Computed values

Compound	Space group	Case	Method	Remark	Result	experiment
rhombohedral NiPtCo2	R3m, No. 160	-	GGA-PBEsol	-	volume 11.9 Å³/atom	-
tetragonal Si4C3Ge	P-4m2, No. 115	-	GGA-PBE	-	density of states within about 0.2 eV of the Fermi level 0.181 states/eV per atom	-
ZnSiO3	Imm2	started as Imm2	GGA-PBEsol	-	hole mass (harmonic mean over directions) 0.973 m_e; shear modulus (Hill average) 92.76 GPa; Young's modulus (Hill average) 243.0 GPa; Poisson's ratio (Hill average) 0.310; longitudinal speed of sound in a polycrystal 7.911 km/s	-
monoclinic ordered PbZr0.5Hf0.5O3	Cm, No. 8	-	GGA-PBE	-	mean distance from the Hf site to its 4 nearest neighbours 2.070 Å	-
rhombohedral AlGa2LuO6	R3, No. 146	R3-ordered, unlike-pair fraction 46%	GGA-PBE	-	theoretical band gap 3.43 eV	-
monoclinic Y2GeSiO7	Cm, No. 8	+0.75% strain applied along the [001] axis	vdW-DF-cx	-	mean electron effective mass 0.48 m_e	-
PrRhNiGe9	C2/c	-	GGA-PBE	-	lattice constant a 6.369 Å; lattice constant b 22.99 Å; lattice constant c 6.464 Å; β of the conventional cell 90.10 °	-
orthorhombic SnBaO3	Imma, No. 74	+0.8% strain applied along the [001] axis	rigid-ion Morse (force field)	doubtful	energy relative to the unstrained cell 0.655 meV/atom; uniaxial stress, positive in tension 1.834 GPa	-
tetragonal InRbS2	I-42d, No. 122	pressure: 1.5 GPa	LDA	-	theoretical smallest direct gap 1.773 eV	-
hexagonal SnZnN2	P-6m2, No. 187	+1% strain applied along the [1-100] axis	GGA-PBEsol	-	theoretical band gap 0.00 eV	-
rhombohedral VZrSiN	R3m, No. 160	-	WC	-	volume 13.3 Å³/atom	-
MgZnTe2	R-3m	-	LDA	-	formation energy -0.44 eV/atom	-
monoclinic ordered Ge0.75Si0.25O2	C2, No. 5	-1% equibiaxial strain in (001)	GLLB-SC	-	theoretical band gap 6.91 eV	-
trigonal ordered MoSe1.5Te0.5	P3m1, No. 156	+1% equibiaxial strain in (0001)	PBE+D3(BJ)	doubtful	mean electronic relative permittivity 15.69; long-wavelength refractive index (mean over directions) 3.961	-
hexagonal Mg7Li	P-6m2, No. 187	+0.5% equibiaxial strain in (0001)	MEAM (force field)	-	volume 22.9 Å³/atom	-
cubic CaCsF3	Pm-3m, No. 221	at the lattice parameters of CsPbF3	GGA-PBEsol	-	mean distance to the nearest neighbour 2.607 Å; mean distance from the Ca site to its 6 nearest neighbours 2.407 Å	-
cubic ordered In0.5Ga0.5N	F-43m, No. 216	-	PET-MAD-S 1.6 (machine-learned potential)	-	formation energy -0.31 eV/atom	-
rhombohedral Nb2Ti3N5	R-3m, No. 166	-	SevenNet-0 (machine-learned potential)	-	lowest optical phonon at the zone centre (negative if imaginary) 88.76 cm⁻¹	-
cubic Sn3Sr	Pm-3m, No. 221	-	SevenNet-l3i5 (machine-learned potential)	without LO-TO splitting	highest zone-center phonon frequency 126 cm-1	-
theta-Ga2Cu	-	+3% equibiaxial strain in (001)	GGA-PBEsol	doubtful	mean Fermi velocity 10.58 10⁵ m/s; energy relative to the unstrained cell 11.35 meV/atom	-
monoclinic Ga9Au2Gd2Dy	C2/m, No. 12	-	PBE+U	-	volume 19.6 Å³/atom	-
tetragonal Ni3Pt3FeMn	P-4m2, No. 115	-	GGA-PBE	-	lattice constant a 3.748 Å; lattice constant c 7.556 Å; density 13.64 g/cm³; mean distance to the nearest neighbour 2.602 Å; shortest distance from Mn to its first shell of neighbours 2.650 Å; longest distance from Mn to its first shell of neighbours 2.742 Å	-
wurtzite CdS	P63mc	-	PBE+D3(BJ)	-	mean electron effective mass 0.12 m_e	electron mass 0.205 m_e (wurtzite, single crystal, exciton magneto-absorption)
rock-salt InTe	-	-	r2SCAN+D3(BJ)	-	bulk modulus 49 GPa	bulk modulus 69.7 GPa (6-coordinate)
pyrite-type HAlO2	-	uniaxially strained by +2.4% along [001], zero transverse strain	GGA-PBEsol	-	mean electron effective mass 0.36 m_e	-
orthorhombic AlB5N6	Amm2, No. 38	pressure: 1.5 GPa	rev-vdW-DF2	-	longest distance from N to its first shell of neighbours 1.538 Å; change in volume -3.932 %	-
Zn5S3SeTe	Imm2	-1.5% biaxial strain in the (001) plane	GGA-PBEsol	-	energy relative to the unstrained cell 2.826 meV/atom; mean in-plane stress, positive in tension -1.322 GPa	-
Eu2Mn9Ru3As7	P-6	-	PBE+U	-	lattice constant a 9.765 Å; lattice constant c 3.815 Å	-
PdPTe	Cm	-2% uniaxial strain along [100]	LDA	-	density of states within about 0.2 eV of the Fermi level 0.445 states/eV per atom; mean Fermi velocity 7.422 10⁵ m/s; energy relative to the unstrained cell 1.304 meV/atom; uniaxial stress, positive in tension -0.926 GPa	-
tetragonal NbZrBa2O6	P4/mmm, No. 123	-	MACE-MPA-0 (machine-learned potential)	without LO-TO splitting	highest zone-center phonon frequency 586 cm-1	-
trigonal S	P3_121, No. 152	-	PBE+D3(BJ)	-	volume 23.8 Å³/atom	S (Fddd): volume 25.52 Å³/atom (diffraction)
monoclinic Mo2W3HfN6	C2/m, No. 12	pressure: 2 GPa	GGA-PBE	-	density of states within about 0.4 eV of the Fermi level 0.375 states/eV per atom	-